DFT results

Q: What does GW (G₀W₀@PBE) give for Ge2CO2 (space group I-4m2)?
A: The calculated band gap is 2.83 eV.

Q: What does DFT-PBE give for ZnGeO3 ilmenite (-2% uniaxial strain along [1-100])?
A: The calculated band gap is 2.12 eV.

Task: estimate the DFT-PBEsol result for ScIn3B3 (space group R3m) (+4.5% biaxial strain in the (0001) plane).
Answer: calculated band gap 0.00 eV

Task: estimate the HSE06@PBE result for InAlO3 (space group R32) (-3% biaxial strain in the (0001) plane).
Answer: calculated band gap 4.56 eV

Task: estimate the DFT (LDA) result for ordered NiGe0.25Si0.75 (space group Pm) (+1.2% biaxial strain in the (001) plane).
Answer: calculated band gap 0.00 eV

Task: estimate the HSE06@PBE result for Rb3BiCl6 (space group Fm-3m) (on the lattice of Cs3BiCl6).
Answer: calculated band gap 4.90 eV

Q: What does DFT-PBE give for Sn2AsI (space group R-3m) (at 1.5 GPa)?
A: The calculated band gap is 0.00 eV.

Task: estimate the HSEsol result for LaGaO3 (space group Imma) (+1.5% biaxial strain in the (010) plane).
Answer: calculated band gap 4.97 eV
When unstrained LaGaO3 (Pnma) is measured, the band gap is 4.4 eV.

Q: What does DFT-HSE06 give for Sr2ZrTiO6 (space group P4/mmm)?
A: The calculated band gap is 3.26 eV.

Q: What does DFT-PBEsol give for Sc2AlN3 (space group P-3m1)?
A: The calculated band gap is 0.23 eV.

Task: estimate the HSE06@PBE result for InBN2 (space group P-62m).
Answer: calculated band gap 2.22 eV

Task: estimate the HSEsol result for LaY2AlO6 (space group P3m1) (on the lattice of LaY2ScO6).
Answer: calculated band gap 4.33 eV

Task: estimate the PBE0 result for ZnTe.
Answer: calculated band gap 2.54 eV
As measured, ZnTe (F-43m) has a band gap of 2.25 eV (zinc blende).

Q: What does GW (G₀W₀@PBE) give for CsI (space group Fm-3m) (+3% biaxial strain in the (001) plane)?
A: The calculated band gap is 5.84 eV.
As measured, unstrained CsI (phase not stated) has a band gap of 6.2 eV (Tl-activated, approximate).

Task: estimate the GW (G₀W₀@PBE) result for ordered Hf0.5Zr0.5GeO4 (space group C2/m).
Answer: calculated band gap 2.95 eV

Q: What does mBJ give for ordered Si0.5Ge0.5 (space group Pnma) (+1% uniaxial strain along [010])?
A: The calculated band gap is 0.89 eV.
As measured, Si0.5Ge0.5 (alloy, amorphous) has an optical gap of 1.43 eV (film, hydrogenated a-Si,Ge:H, about 50 at.% Ge, magnetron sputtered, Tauc plot).

Q: What does DFT-PBE give for CdZn2S3 (space group P3m1) (-1.6% biaxial strain in the (0001) plane)?
A: The calculated band gap is 1.45 eV.

Q: What does DFT-PBEsol give for bcc Fe (space group Im-3m) (+3% biaxial strain in the (001) plane)?
A: The calculated band gap is 0.00 eV.
Experiment gives unstrained Fe (Im-3m) a band gap of 0 eV (a metal, no gap).

Q: What does HSE06@PBE give for an isolated sheet of GaSe?
A: The calculated band gap is 2.79 eV.

Q: What does DFT-PBEsol give for TmZrSb (space group I4/mmm) (+3.6% uniaxial strain along [110])?
A: The calculated band gap is 0.00 eV.

Q: What does DFT-PBE give for RuMn3O8 (space group Pm) (+1.6% uniaxial strain along [100]) (remark: not the ground state; doubtful)?
A: The calculated band gap is 0.00 eV.

Q: What does SCAN give for AuS (space group F-43m)?
A: The calculated band gap is 0.00 eV.

Q: What does GW (G₀W₀@PBE) give for ordered Ti0.5Zr0.5O2 (space group I-4m2)?
A: The calculated band gap is 3.75 eV.
Experimentally, Ti0.5Zr0.5O2 (alloy, Pbcn) has a band gap of 3.65 eV (diffuse reflectance at room temperature).

Q: What does DFT-PBEsol give for α-cristobalite SiO2 (space group P41212)?
A: The calculated band gap is 5.51 eV.
Experimentally, SiO2 (phase not stated) has a band gap of 9.0 eV (indirect).